First-principles data

Hf3Ta2Co2 (C2/m), external pressure of 4 GPa
functional: DFT-r2SCAN
lattice parameter a: 10.75 angstrom
lattice parameter b: 3.062 angstrom
c: 7.962 angstrom
mass per unit volume: 14.20 g/cc
average nearest-neighbor distance ⟨dNN⟩: 2.535 angstrom
smallest first-neighbour distance of hafnium: 2.517 angstrom

gallium(II) sulfide (GaS) (R-3m), -2% biaxial strain parallel to (10-10)
functional: HSE06+D3
calculated bandgap energy: 2.4 eV
observed: GaS (3-layer polytype, R-3m): band gap = 2.55 eV (film, room-temperature photoluminescence)

Pt3Mn4Cu (I4/mmm), external pressure of 15 GPa
functional: DFT-PBEsol
volume per atom: 12 A^3/atom

TaNbNiAl5 (Pmm2)
functional: DFT-r2SCAN
lattice parameter a: 3.759 angstrom
lattice parameter b: 3.797 angstrom
c: 8.525 angstrom
mass per unit volume: 6.380 g/cc
average nearest-neighbor distance ⟨dNN⟩: 2.661 angstrom

SnAu2SbBi2 (Cm)
functional: AM05
remark: doubtful: it includes the strain energy of another functional's geometry
heat of formation: -0.1 eV/atom

WCo3 (P4/mmm)
functional: PBEsol+SOC
magnetic moment per atom: 0.9 μ_B/atom

ordered Sc0.6Ga0.4N (I-4m2), -2.4% biaxial strain parallel to (001)
functional: DFT-PBEsol
volume per atom: 13 A^3/atom

Co2AgCuAl6 (P3m1)
functional: AM05
DOS near EF (about ±0.2 eV): 0.370 states/eV per atom

Nb2Si3C5 (I-4m2), -3.6% biaxial strain in the (001) plane
functional: DFT-r2SCAN
DOS near EF (about ±0.2 eV): 0.267 states/eV per atom
energy difference ΔE with respect to the unstrained lattice: 36.55 meV per atom
avg. in-plane stress (+ = tension): -14.14 GPa

4H-germanium carbide
functional: DFT-r2SCAN
total (electronic + ionic) dielectric constant: 11

IrTe6Br3 (R-3c), -0.75% [0001] uniaxial strain
functional: rev-vdW-DF2
reciprocal of the direction-averaged inverse hole effective mass: 0.664 mₑ
energy difference ΔE with respect to the unstrained lattice: 0.303 meV per atom
σ_uniaxial (tensile > 0): -0.387 GPa

MgAl2Ga (I-4m2)
functional: DFT (LDA)
DOS near EF (about ±0.2 eV): 0.360 states/eV per atom
Fermi-surface average of vF: 12.54 10⁵ m/s